First-principles data

Sc2Co in C2/m, monoclinic / r2SCAN meta-GGA / formation enthalpy -0.2 eV per atom; vs lab value: Sc2Co (I4/mcm): formation enthalpy = -80.09 kJ/mol (powder, direct synthesis calorimetry)
CsRb2Ag3Sb2 in R-3m / r2SCAN+rVV10 / ab-plane hole mass 1.0 m_0 / c-axis hole effective mass 0.52 m_0
YScPd2Ga2 in P-3m1, trigonal / r2SCAN meta-GGA / Y 4d contribution to N(EF) in states per eV per Y atom 0.57 / Sc 3d contribution to N(EF) in states per eV per Sc atom 0.68 / Pd 4d contribution to N(EF) in states per eV per Pd atom 0.21 / Ga 4s contribution to N(EF) in states per eV per Ga atom 0.023 / Ga 4p contribution to N(EF) in states per eV per Ga atom 0.60
Mg4SnSi in R-3m, rhombohedral / r2SCAN meta-GGA / formation enthalpy -0.2 eV per atom